Calculated properties

compound & symmetry & system & functional & remark & mean atomic volume [Å^3/atom] & expt. \\
\hline
trigonal FePtF6 & P-31c, no. 163 & - & MACE-MPA-0 (machine-learned potential) & - & 13.3 & - \\
cubic Nb2TaMo & Fm-3m, no. 225 & - & MS1 & - & 17.1 & - \\
monoclinic TaPtSe4 & P2/m, no. 10 & - & rev-vdW-DF2 & - & 22.6 & - \\
trigonal PtMo2Se4Te2 & P3m1, no. 156 & - & r2SCAN+rVV10 & - & 23.4 & - \\
monoclinic XeC2O4F2 & C2/m, no. 12 & - & r2SCAN+D3(BJ) & - & 16.7 & - \\
tetragonal CO2 & P42/mnm, no. 136 & - & HSE06+D3 & doubtful: two programs disagree under rVV10 & 15.1 & CO2 (Pa-3): volume = 14.82 Å³/atom (150 K, diffraction) \\
KAg2PS4 & I-42m & - & PBEsol & - & 21.9 & volume = 22.56 Å³/atom (diffraction) \\
trigonal Mg4S2SeTe & P3m1, no. 156 & (0001) biaxial strain, ε = +1% & PBEsol & - & 26.1 & - \\
tetragonal MgFePd6 & P4/mmm, no. 123 & (001) biaxial strain, ε = -1% & EAM (force field) & - & 15.0 & - \\
orthorhombic Ca2PtAu & Amm2, no. 38 & - & r2SCAN & - & 23.9 & - \\
trigonal CdHg3Zn4Se8 & P3m1, no. 156 & (10-10) biaxial strain, ε = +1.6% & MACE-MPA-0 (machine-learned potential) & - & 27.5 & - \\
monoclinic Y2Mn2Ga2B & C2/m, no. 12 & (100) biaxial strain, ε = +0.5% & PBEsol & - & 16.3 & - \\